First-principles data

Calculations on Co4Zn3Sn [I4/mmm] with GGA-PBEsol yield a formation energy of -0.04 eV/atom.
Calculations on Ba2AgB2O6 [C2/m] with SevenNet-l3i5 (machine-learned potential) yield a formation energy of -2.27 eV/atom.
Calculations on NaSb3O4Br2 [Amm2] with PBEsol+D3(BJ) yield a formation energy of -1.46 eV/atom.
Calculations on cubic lead zinc tungstate (Pb2ZnWO6) [Fm-3m] with GGA-PBEsol yield a formation energy of -1.63 eV/atom.
Calculations on MoGe2 [P6222] with r²SCAN yield a formation energy of -0.06 eV/atom.
Calculations on hexagonal La2O2S [P-3m1] with GGA-PBEsol yield a formation energy of -3.25 eV/atom. As measured, La2O2S (P-3m1) has a formation enthalpy of -1724 kJ/mol (powder, average of compiled experimental values).
With r²SCAN, we obtain for orthorhombic Co2Pt7 intermetallic [Fmmm] a formation energy of -0.13 eV/atom.
Calculations on Au3PTe2S2 [Pc] with MS-B86bl (remark: doubtful: it includes the strain energy of another functional's geometry) yield a formation energy of 0.04 eV/atom.
With optB88-vdW, we obtain for orthorhombic Ta4CoCu3Al4 intermetallic [Amm2] (remark: doubtful: it includes the strain energy of another functional's geometry) a formation energy of -0.24 eV/atom.
Calculations on orthorhombic rubidium palladium platinum oxide Rb2PdPtO4 [Amm2] with r²SCAN yield a formation energy of -1.02 eV/atom.
Calculations on orthorhombic molybdenum zirconium titanium nitride MoZr2TiN2 [Amm2] with r²SCAN yield a formation energy of -1.18 eV/atom.
With r2SCAN+D3(BJ), we obtain for Mo3VSe8 [P-6m2] a formation energy of -0.77 eV/atom.
With GGA-PBEsol, we obtain for orthorhombic Ag2 Ba1 Se2 Sn1 Te2 [Fmm2] a formation energy of -0.58 eV/atom.
Calculations on trigonal titanium carbide Ti3C2 [P-3m1] with optB88-vdW (remark: doubtful: it includes the strain energy of another functional's geometry) yield a formation energy of -0.84 eV/atom.
With GGA-PBEsol, we obtain for triclinic copper silver zinc bromide CuAgZnBr4 [P1] (P1 order with 67% unlike pairs) a formation energy of -0.62 eV/atom.
With r2SCAN+rVV10, we obtain for monoclinic hafnium titanium telluride HfTiTe4 [P2/c] (remark: doubtful: it includes the strain energy of another functional's geometry) a formation energy of -0.89 eV/atom.
Calculations on Ni2Pd2Au3In2 [P-1] (P-1 order with 57% unlike pairs) with r²SCAN yield a formation energy of -0.20 eV/atom.
With r²SCAN, we obtain for rhombohedral As1 Ga2 O7 P1 Zn1 [R3] a formation energy of -1.68 eV/atom.
With r2SCAN+D3(BJ), we obtain for rhombohedral As1 La1 O3 [R3m] (remark: doubtful: it relaxed to a cell whose proportions differ from the given one's by over 8%) a formation energy of -2.54 eV/atom.
Calculations on orthorhombic Mg4La2NdCu4 intermetallic [Immm] with GGA-PBEsol yield a formation energy of -0.09 eV/atom.
Calculations on tetragonal Y2PdMn3Sn4 intermetallic [P-4m2] with PET-OMat-S (machine-learned potential) yield a formation energy of -0.24 eV/atom.
Calculations on rhombohedral Al1 As7 B6 [R3] with SCAN yield a formation energy of -0.08 eV/atom.
Calculations on Mg3LaZr2 [P4/mmm] with r²SCAN yield a formation energy of 0.05 eV/atom.
With GGA-PBEsol, we obtain for hexagonal ZrFeGa intermetallic [P-62m] a formation energy of -0.44 eV/atom.